When tetragonal ReZr2H6 [I4/mmm] is calculated with DFT (PBEsol), the mass per unit volume is 8.57 g/cm³ and the total DOS at the Fermi energy is 0.24 per eV per atom.
We ran r2SCAN+rVV10 on V2O5 [P21/m] and found that its mean atomic volume is 13.9 Å³/atom. In the lab, V2O5 (Pmmn) shows a volume of 12.65 Å³/atom (diffraction).
We ran DFT (r2SCAN) on orthorhombic PtRhEu [Imma] and found that its formation energy per atom is -0.82 eV atom⁻¹.
We ran r2SCAN+rVV10 on tetragonal ZnNaP [P4/nmm] and found that its formation energy per atom is -0.52 eV atom⁻¹.